trigonal ordered HfS0.4Se1.6 in P3m1
functional: PBEsol0
calculated widest gap near the Fermi level: 1.530 eV
calculated gap between filled and empty levels: 1.530 eV
observed: HfS0.4Se1.6 (alloy, CdI2-type layered hexagonal, P-3m1): band gap 1.35 eV (300 K, optical absorption)

SnGe3Si2N8 in Pm
functional: HSE06@PBE
calculated widest gap near the Fermi level: 3.607 eV
calculated gap between filled and empty levels: 3.607 eV

monoclinic ordered InGa0.5Al0.5O3 in Cm, neutral Al on the In site (4-fold site), 30-atom supercell
functional: DFT-PBEsol
calculated widest gap near the Fermi level: 1.619 eV
calculated gap between filled and empty levels: 1.619 eV

orthorhombic ordered Mg0.375Zn0.625O in Amm2
functional: HSE03
calculated widest gap near the Fermi level: 2.996 eV
calculated gap between filled and empty levels: 2.996 eV

orthorhombic NaSnP in Cmc2_1, P-site Ge, +1% biaxial strain in the (10-10) plane (indexed on the ordered cell), 1 in 8
functional: SCAN
remark: doubtful: the moment doesn't fit the electron count, so bands are partly filled on this k-mesh
calculated widest gap near the Fermi level: 0.595 eV
calculated gap between filled and empty levels: 0.000 eV
observed: undoped NaSnP (P63mc): band gap 0.95 eV (powder, diffuse reflectance)

GaAl4P5 in Cm, As substituting for P (site 3 of 5), 1 in 15
functional: HSE06@PBE
calculated widest gap near the Fermi level: 2.197 eV
calculated gap between filled and empty levels: 2.197 eV

tetragonal ordered Mg0.5Cd0.25Zn0.25O in P4/mmm, Mg-site Na, 1 out of 8
functional: DFT-PBE
calculated widest gap near the Fermi level: 0.461 eV
calculated gap between filled and empty levels: 0.000 eV

rhombohedral MgZn5O6 in R3
functional: TPSS
calculated widest gap near the Fermi level: 1.153 eV
calculated gap between filled and empty levels: 1.153 eV

InGa4N5 in I-4
functional: HSE06@PBE
calculated widest gap near the Fermi level: 2.314 eV
calculated gap between filled and empty levels: 2.314 eV
observed: InGa4N5 (alloy, P63mc): band gap 2.66 eV (film, 45 nm, band-edge photoluminescence peak)

tetragonal ordered Mg0.5Zn0.5O in P-4m2
functional: r2SCAN+D4
calculated widest gap near the Fermi level: 2.604 eV
calculated gap between filled and empty levels: 2.604 eV
observed: Mg0.5Zn0.5O (alloy, P63mc): band gap 4.5 eV (film)

La2ReO5 in P4/n, neutral Li interstitial, 32-atom cell
functional: DFT-r2SCAN
calculated widest gap near the Fermi level: 0.796 eV
calculated gap between filled and empty levels: 0.000 eV

ScInGa2O6 in R3, Zn substituting for Ga (site 2 of 2), 25% Zn
functional: DFT-HSE06
calculated widest gap near the Fermi level: 3.960 eV
calculated gap between filled and empty levels: 0.000 eV
net spin moment of the cell: 1 μB
largest spin moment on one atom: 0.132 μB

cubic In2Ge2O7 in Fd-3m, Ge-site Bi, 1 out of 8
functional: HSEsol
calculated widest gap near the Fermi level: 0.858 eV
calculated gap between filled and empty levels: 0.492 eV
net spin moment of the cell: 1 μB
largest spin moment on one atom: 0.184 μB
observed: undoped In2Ge2O7 (C2/m): band gap 4.43 eV

monoclinic ordered Mg0.2Zn0.8Se0.6Te0.4 in Cm
functional: DFT-r2SCAN
calculated widest gap near the Fermi level: 1.769 eV
calculated gap between filled and empty levels: 1.769 eV

CdGa2O4 spinel
functional: mBJ
calculated widest gap near the Fermi level: 3.780 eV
calculated gap between filled and empty levels: 3.780 eV
observed: band gap 3.5 eV (powder, diffuse reflectance)

wurtzite AlAs, neutral As on the Al site, 36-atom supercell
functional: PBE0@PBE
calculated widest gap near the Fermi level: 1.860 eV
calculated gap between filled and empty levels: 1.860 eV
observed: undoped AlAs (F-43m): band gap 2.16 eV (approximate)

trigonal ordered Mg0.5Zn0.5Se in P3m1, (0001) biaxial strain, ε∥ = -0.8%
functional: DFT-r2SCAN
calculated widest gap near the Fermi level: 2.301 eV
calculated gap between filled and empty levels: 2.301 eV

tetragonal GaB2P3 in I-4m2
functional: DFT (LDA)
calculated widest gap near the Fermi level: 0.423 eV
calculated gap between filled and empty levels: 0.423 eV

perovskite KNiF3 in Pm-3m
functional: DFT-r2SCAN
calculated widest gap near the Fermi level: 3.248 eV
calculated gap between filled and empty levels: 3.248 eV
observed: band gap 6.2 eV (cubic perovskite, approximate value)

monoclinic YScSi2O7 in C2, O-site N (site 4 of 4), 14.3% N doping
functional: DFT-HSE06
remark: doubtful
calculated widest gap near the Fermi level: 3.098 eV

monoclinic ordered Sc0.6In0.4N in C2/m, neutral native N interstitial, 30-atom supercell
functional: DFT-HSE06
remark: doubtful
calculated widest gap near the Fermi level: 1.208 eV

rhombohedral ScZnAlO4 in R3m
functional: DFT-r2SCAN
calculated widest gap near the Fermi level: 3.833 eV
calculated gap between filled and empty levels: 3.833 eV

K2AgBi in Cmcm
functional: DFT-PBE
calculated widest gap near the Fermi level: 0.680 eV
calculated gap between filled and empty levels: 0.680 eV

monoclinic InCu7O4 in C2/m, neutral O-site vacancy (3-fold site), 24-atom supercell
functional: PBE0
remark: doubtful: the k-points may have missed a band edge, or a crossing of bands
calculated widest gap near the Fermi level: 1.499 eV
calculated gap between filled and empty levels: 1.499 eV

monoclinic ordered Al1.5Ga0.5O3 in Cm, O-site N (site 3 of 6), 1 out of 24
functional: HSE06@PBE
calculated widest gap near the Fermi level: 3.055 eV
calculated gap between filled and empty levels: 2.159 eV
net spin moment of the cell: 1 μB
observed: Al1.5Ga0.5O3 (alloy, R-3c): band gap 7.88 eV (film, XPS energy-loss onset)

CuFeMn2O6 in R3
functional: DFT-HSE06
calculated widest gap near the Fermi level: 0.796 eV
calculated gap between filled and empty levels: 0.796 eV
largest spin moment on one atom: 3.897 μB

w-BN in P6_3mc, neutral native B interstitial, 48-atom supercell
functional: DFT-PBE
remark: doubtful: the cell isn't fully relaxed
calculated widest gap near the Fermi level: 2.045 eV
calculated gap between filled and empty levels: 0.311 eV
observed: undoped BN (hexagonal, P63/mmc): band gap 6.0 eV

GeSb2Te4, sheet
functional: HSE06@PBE
calculated widest gap near the Fermi level: 0.699 eV
calculated gap between filled and empty levels: 0.699 eV

Ga2TeSe, neutral Se-on-Te antisite in a sheet, 36-atom cell
functional: DFT-HSE06
calculated widest gap near the Fermi level: 2.298 eV
calculated gap between filled and empty levels: 2.298 eV

tetragonal Ba3Hf2SnO9 in P4/mmm, O-site N (site 2 of 4), 5.56% N doping
functional: PBE0
calculated widest gap near the Fermi level: 2.526 eV
calculated gap between filled and empty levels: 0.000 eV
net spin moment of the cell: 1 μB
largest spin moment on one atom: 0.658 μB

monoclinic YTaO4 in P2_1
functional: mBJ
calculated widest gap near the Fermi level: 4.515 eV
calculated gap between filled and empty levels: 4.515 eV
observed: YTaO4 (phase not stated): optical gap 5.1 eV (absorbance spectrum)

Ga2CS in P3m1, neutral Ga vacancy (4-fold site), under +2% of biaxial strain in the (0001) plane (on the ordered crystal's own axes), 36-atom cell
functional: PBE+D3
remark: doubtful: the moment doesn't fit the electron count, so bands are partly filled on this k-mesh
calculated widest gap near the Fermi level: 0.724 eV
calculated gap between filled and empty levels: 0.000 eV